DFT results

When AlTaSe4 (P-6m2) (at 1.5 GPa) is calculated with optB88-vdW, the density of electronic states g(E) within roughly 0.4 eV on either side of the Fermi level is 0.730 states/eV per atom.

When bismuth oxyselenide (Bi2O2Se) (I4/mmm, no. 139) (-2.4% uniaxial strain along [001]) is calculated with PET-OMat-S+D3(BJ) (machine-learned potential) (remark: without LO-TO splitting), the top zone-centre optical mode is 434 1/cm.

We ran PET-OMat-S (machine-learned potential) on HgCdSeTe (Pmm2, no. 25) and found that its formation energy from the elements is -0.35 eV atom⁻¹.

We ran SevenNet-0 (machine-learned potential) on YSc4InN6 (C2/m) and found that its wavenumber of the lowest-lying optical phonon at the Brillouin zone centre (negative if imaginary) is 133.5 1/cm.

We ran r2SCAN meta-GGA on Al3Ga4InSb8 (R3m, no. 160) (at 4 GPa) and found that its volume is 28.0 A^3/atom.

When SnCuAg2 (P-6m2, no. 187) (at 8 GPa) is calculated with r2SCAN meta-GGA, the volume is 16.8 A^3/atom.

When AlGaIn2S6 (P-6m2, no. 187) is calculated with PBE+D3, the calculated minimum direct energy gap is 0.414 eV.

We ran LDA+U on SnTiPb2O6 (Pmm2, no. 25) (+5.4% shear strain between [010] and [001]) (remark: doubtful) and found that its hole effective mass (harmonic mean over directions) is 0.706 m₀.

We ran r2SCAN meta-GGA on In4CdAs4Se (R3m, no. 160) (remark: doubtful: the gap is so narrow that the bands may be crossed or inverted) and found that its calculated minimum direct energy gap is 0.102 eV.

We ran r2SCAN meta-GGA on VZr3O8 (Pm-3m, no. 221) and found that its total magnetic moment per atom is 0.08 μB/atom.

When AlB2N3 (Cmc21) is calculated with r2SCAN meta-GGA, the volume is 7.2 A^3/atom.

We ran DFT (PBEsol) on ZnCu2Ni (P4/mmm, no. 123) (-1% biaxial strain in the (001) plane) and found that its unit cell dimension a is 3.507 angstrom, its unit cell dimension c is 3.689 angstrom, its density is 9.194 g/cm^3, its mean nearest-neighbour (NN) spacing is 2.480 angstrom, its minimum distance from Cu to its nearest neighbors is 2.480 angstrom and its longest Cu bond length in the first coordination shell is 2.545 angstrom. Experimentally, unstrained ZnCu2Ni (P4/mmm) has a = 3.635, c = 3.635 Å.

When PdFe3N (Pm-3m, no. 221) (on the lattice of Fe3NiN) is calculated with revTPSS, the density of electronic states g(E) within roughly 0.2 eV on either side of the Fermi level is 0.736 states/eV per atom, the spin polarization near the Fermi level is -58.60 % and the maximum spin magnetic moment on a single atom is 2.490 Bohr magnetons.

When nickel (Ni) (Fm-3m, no. 225) is calculated with DFT (PBEsol), the density of electronic states g(E) within roughly 0.2 eV on either side of the Fermi level is 1.720 states/eV per atom, the average band velocity magnitude at E_F is 2.803 10⁵ m/s, the spin polarization near the Fermi level is -79.53 % and the maximum spin magnetic moment on a single atom is 0.680 Bohr magnetons. In experiments on it, the ordered moment is 0.6 μB (fcc, for Ni, 0 K, neutron diffraction).

We ran WC on HfWTi2O8 (Imm2) and found that its total magnetic moment per atom is 0.15 μB/atom.

We ran r2SCAN meta-GGA on CsCu2Cl3 (Cmcm) (+1.5% biaxial strain in the (001) plane) and found that its strain energy E_s is 0.445 meV/atom and its direction-averaged in-plane stress σ_ip (positive for tension) is 0.224 GPa.